{"compound": "trigonal CaSr2O3", "space_group": "P-3m1, No. 164", "method": "OFR2", "volume [Å³ per atom]": 16}
{"compound": "CrB-type NbB", "space_group": "Cmcm", "system": "+3% biaxial strain in the (010) plane", "method": "hybrid DFT (HSE06)", "volume [Å³ per atom]": 12, "experiment": "unstrained NbB (Cmcm): volume 11.39 Å³/atom (diffraction)"}
{"compound": "orthorhombic MoLaN3", "space_group": "Pmc2_1, No. 26", "method": "DFT (r2SCAN)", "volume [Å³ per atom]": 13}
{"compound": "Zn2SeTe", "space_group": "P3m1", "system": "at 0.5 GPa", "method": "DFT-PBEsol", "volume [Å³ per atom]": 25}
{"compound": "Zr2Ni2GaSb", "space_group": "I-42d", "method": "GAM", "volume [Å³ per atom]": 18}
{"compound": "trigonal Sc3AsS2", "space_group": "P-3m1, No. 164", "method": "rev-vdW-DF2", "volume [Å³ per atom]": 18}
{"compound": "tetragonal InPt2Mg", "space_group": "P4/mmm, No. 123", "method": "DFT-PBEsol", "volume [Å³ per atom]": 16}
{"compound": "trigonal In2Ag2MgSr", "space_group": "P-3m1, No. 164", "method": "hybrid DFT (HSE06)", "volume [Å³ per atom]": 25}
{"compound": "SrSnC", "space_group": "P4/nmm", "method": "optB88-vdW", "volume [Å³ per atom]": 24}
{"compound": "rhombohedral IrLa2Ca", "space_group": "R3m, No. 160", "system": "under an applied pressure of 6 GPa", "method": "SOGGA", "volume [Å³ per atom]": 29}
{"compound": "tetragonal Ag2BeGeTe4", "space_group": "I-42m, No. 121", "method": "PET-OMAD-S (machine-learned potential)", "volume [Å³ per atom]": 28}
{"compound": "monoclinic Co3K2CsSe6", "space_group": "C2/m, No. 12", "method": "hybrid DFT (HSE06)", "volume [Å³ per atom]": 22}